Simulation summary

[r2SCAN+rVV10 shifted to the HSE06 gap] Rb2K2P3 (Cmcm): refractive index at 589 nm (along a) = 1.68, refractive index at 589 nm (along b) = 2.46, refractive index at 589 nm (along c) = 3.83
[r2SCAN shifted to the HSE06 gap] B2HoO6Rb3 (P-3m1, No. 164): refractive index at 589 nm (across c) = 1.68, refractive index at 589 nm (along c) = 1.63
[r2SCAN shifted to the HSE06 gap] Li2HfTiIr2Sn2 (P-4m2): refractive index at 589 nm (across c) = 4.99, refractive index at 589 nm (along c) = 4.79
[r2SCAN+rVV10 shifted to the HSE06 gap] tetragonal thallium indium ditelluride: refractive index at 589 nm (across c) = 4.04, refractive index at 589 nm (along c) = 4.43
[r2SCAN+rVV10 shifted to the HSE06 gap] Cs8F3H5 (R-3m, No. 166): refractive index at 589 nm (across c) = 1.68, refractive index at 589 nm (along c) = 1.69
[r2SCAN shifted to the HSE06 gap] cadmium thiogermanate (Cc, No. 9): refractive index at 589 nm (along b) = 2.47, refractive index at 589 nm (at 19° from c) = 2.48, refractive index at 589 nm (at 39° from a) = 2.49
[r2SCAN shifted to the HSE06 gap] SrTh(CN2)3 (R3): refractive index at 589 nm (across c) = 1.69, refractive index at 589 nm (along c) = 2.22
[r2SCAN shifted to the HSE06 gap] B2H8LiRb (Cmc21, No. 36): refractive index at 589 nm (along a) = 1.59, refractive index at 589 nm (along b) = 1.57, refractive index at 589 nm (along c) = 1.58
[r2SCAN+rVV10 shifted to the HSE06 gap] Br6KLiSb (P312, No. 149): refractive index at 589 nm (across c) = 2.09, refractive index at 589 nm (along c) = 2.03
[r2SCAN+U+rVV10 shifted to the HSE06 gap] CsLiFe2I8 (P-3): refractive index at 589 nm (across c) = 2.51, refractive index at 589 nm (along c) = 2.49
[r2SCAN+rVV10 shifted to the HSE06 gap] Cl8H2IrK (P-1, No. 2): refractive index at 589 nm (at 33° from a) = 1.43, refractive index at 589 nm (at 41° from b) = 1.31, refractive index at 589 nm (nearly perpendicular to the ab plane) = 2.86
[r2SCAN shifted to the HSE06 gap] O5Pb2U (C2/c, No. 15): refractive index at 589 nm (along c) = 2.28, refractive index at 589 nm (along b) = 2.31, refractive index at 589 nm (perpendicular to the bc plane) = 2.42
[r2SCAN shifted to the HSE06 gap] lead diselenite (P21/c, No. 14): refractive index at 589 nm (at 18° from a) = 2.04, refractive index at 589 nm (at 39° from c) = 2.06, refractive index at 589 nm (along b) = 2.09
[r2SCAN shifted to the HSE06 gap] strontium metaborate (Cc, No. 9): refractive index at 589 nm (at 44° from a) = 1.65, refractive index at 589 nm (along b) = 1.66, refractive index at 589 nm (at 27° from c) = 1.68; vs experiment: SrB2O4 (Pbcn): refractive index = 1.65 (powder, at 589 nm, middle principal value, grain immersion)
[r2SCAN+rVV10 shifted to the HSE06 gap] C5H3AgO3 (P21/c, No. 14): refractive index at 589 nm (along b) = 1.74, refractive index at 589 nm (perpendicular to the ab plane) = 1.94, refractive index at 589 nm (along a) = 1.96
[r2SCAN+U shifted to the HSE06 gap] F4MnV (Cmmm, No. 65): refractive index at 589 nm (along a) = 1.54, refractive index at 589 nm (along b) = 1.53, refractive index at 589 nm (along c) = 1.55
[r2SCAN shifted to the HSE06 gap] CuLaS3Sn (P21/m, No. 11): refractive index at 589 nm (at 28° from c) = 3.04, refractive index at 589 nm (along b) = 3.14, refractive index at 589 nm (at 24° from a) = 3.16
[r2SCAN shifted to the HSE06 gap] GeSi (C2/m): refractive index at 589 nm (along b) = 4.09, refractive index at 589 nm (nearly perpendicular to the bc plane) = 4.31, refractive index at 589 nm (at 3° from c) = 4.86
[r2SCAN+rVV10 shifted to the HSE06 gap] Cs3MoSe3 (C2/m, No. 12): refractive index at 589 nm (at 44° from c) = 1.65, refractive index at 589 nm (along b) = 2.24, refractive index at 589 nm (at 17° from a) = 2.30
[r2SCAN+U shifted to the HSE06 gap] crednerite CuMnO2: refractive index at 589 nm (at 37° from a) = 2.46, refractive index at 589 nm (at 26° from c) = 2.94, refractive index at 589 nm (at 11° from b) = 3.22
[r2SCAN+rVV10 shifted to the HSE06 gap] NH4CsI2 (I41/amd): refractive index at 589 nm (across c) = 1.76, refractive index at 589 nm (along c) = 1.74
[r2SCAN+U shifted to the HSE06 gap] Mn4O9Ta2 (P-3c1, No. 165): refractive index at 589 nm (across c) = 2.15, refractive index at 589 nm (along c) = 2.07
[r2SCAN shifted to the HSE06 gap] SnO (P212121): refractive index at 589 nm (along a) = 2.78, refractive index at 589 nm (along b) = 2.96, refractive index at 589 nm (along c) = 2.92; vs experiment: SnO (P4/nmm): refractive index = 2.78 (at 589 nm)
[r2SCAN+rVV10 shifted to the HSE06 gap] C15H12N2O6 (P-1, No. 2): refractive index at 589 nm (at 53° from b) = 1.62, refractive index at 589 nm (at 33° from c) = 1.89, refractive index at 589 nm (at 24° from a) = 1.89